DFT results

Within DFT (PBEsol), SrCaBi2O6 (space group R3) (-2.25% biaxial strain in the (10-10) plane, other dimensions held) is found to have a static k value of 20.

Within r2SCAN meta-GGA, thorium nitride fluoride (ThNF) (space group R-3m, rhombohedral) is found to have a static k value of 19.

Within DFT (PBEsol), PbMgO2 (lead magnesium oxide) (space group Pnma, orthorhombic) (pressurized to 8 GPa) is found to have a static k value of 23.

Sc3In2GaN6 (space group P3m1) was studied in DFT (PBEsol) (remark: doubtful), where its static k value equals 13.

Rb5HBr3F (space group Cm, monoclinic) was studied in r2SCAN meta-GGA, where its static k value equals 6.

Li2CsI3 (lithium cesium iodide) (space group P-4m2, tetragonal) (pressurized to 4 GPa) was studied in r2SCAN meta-GGA, where its static k value equals 5.

NaLiH2Se2 (space group P1) was studied in DFT (PBEsol), where its static k value equals 5.

Within r2SCAN meta-GGA, GeO2 (space group P21/c) is found to have a static k value of 5. In the lab, GeO2 (P42/mnm) shows a static permittivity of 14.5 (single crystal, in the basal plane, infrared reflectance).

Within DFT (PBEsol), NbRhGe (space group F-43m) (+0.5% uniaxial strain along [110]) (remark: doubtful) is found to have a static k value of 31.

Ca3PbS4 (calcium lead sulfide) (space group P4/mmm, tetragonal) (pressurized to 2 GPa) was studied in r2SCAN meta-GGA, where its static k value equals 19.

LaTaO4 (space group Cmc21) was studied in r2SCAN meta-GGA, where its static k value equals 47. As measured, LaTaO4 (monoclinic P21/c) has a static permittivity of 21.2 (ceramic, 300 K, infrared reflectivity fit).

Ba2AlTaO6 (space group Fm-3m) was studied in r2SCAN meta-GGA, where its static k value equals 24.